First-principles data

| crystal | space group | system | measured | theory | remark | result |
|---|---|---|---|---|---|---|
| MgTe | F$\bar{4}$3m, No. 216 | -2% (111) biaxial strain | unstrained MgTe (P63mc): volume 32.42 Å³/atom (diffraction) | PET-OMAD-S (machine-learned potential) | - | mean atomic volume 32.6 Å^3/atom |
| BaAgZn$_{2}$Ga | Imm2, No. 44 | - | - | r²SCAN | without LO-TO splitting | highest-frequency Γ mode without LO–TO splitting 170 cm⁻¹ |